First-principles data

Experiment gives unstrained HgS (P3121) a band gap of 2.0 eV (red form). At the HSE06@PBE level, cinnabar (mercury sulfide) (P3_221, #154) (-2.25% biaxial strain in the (10-10) plane) shows a theoretical smallest direct gap of 1.887 eV.
According to r2SCAN, GeSi5N8 (Pm, #6) (+2% biaxial strain in the (001) plane) (remark: doubtful) has an energy relative to the unstrained cell of 12.53 meV/atom.
At the PBEsol level, Li2Fe2PAs (P4mm, #99) (spins alternating (100) planes) shows a theoretical band gap of 0.00 eV.
Experiment gives ZnS (F-43m) a volume of 19.09 Å³/atom (diffraction). At the PBEsol level, zinc-blende ZnS shows a volume of 19.2 Å³ per atom.
According to r2SCAN, MgCd2ZnO4 (R3m, #160) has a theoretical band gap of 0.71 eV.
Experimentally, AgHgAsS3 (Cc) has a = 6.643, c = 7.732 Å (X-ray diffraction, on the paper's own axes). Experimentally, unstrained AgHgAsS3 (laffittite, Cc) has a density of 6.11 g/cm³. At the r2SCAN level, AgHgAsS3 (Cc) (-1.5% biaxial strain in the (001) plane) shows a lattice constant a of 6.597 Å, a lattice constant b of 11.17 Å, a lattice constant c of 7.923 Å, a density of 5.923 g/cm³, a mean distance to the nearest neighbour of 2.334 Å and a shortest distance from S to its first shell of neighbours of 2.255 Å.
At the PBE level, TaSiC2 (P3m1) (P3m1 order with 38% unlike pairs) shows a formation energy of 0.02 eV per atom.
At the r2SCAN level, AgIn (P4/mmm) shows a volume of 20.4 Å³ per atom.
At the MEAM (force field) level, CoCu (Imma, #74) shows a volume of 11.6 Å³ per atom.
At the vdW-DF2 level, AuHgSn8 (C222) (+0.8% uniaxial strain along [100]) (remark: doubtful) shows a density of states within about 0.2 eV of the Fermi level of 0.501 states/eV per atom.
According to r2SCAN, BaNb5VO16 (Amm2, #38) has a magnetic moment of 0.00 μB per atom.
At the WC level, Ta3SiGe4 (P-43m) shows a volume of 23.8 Å³ per atom.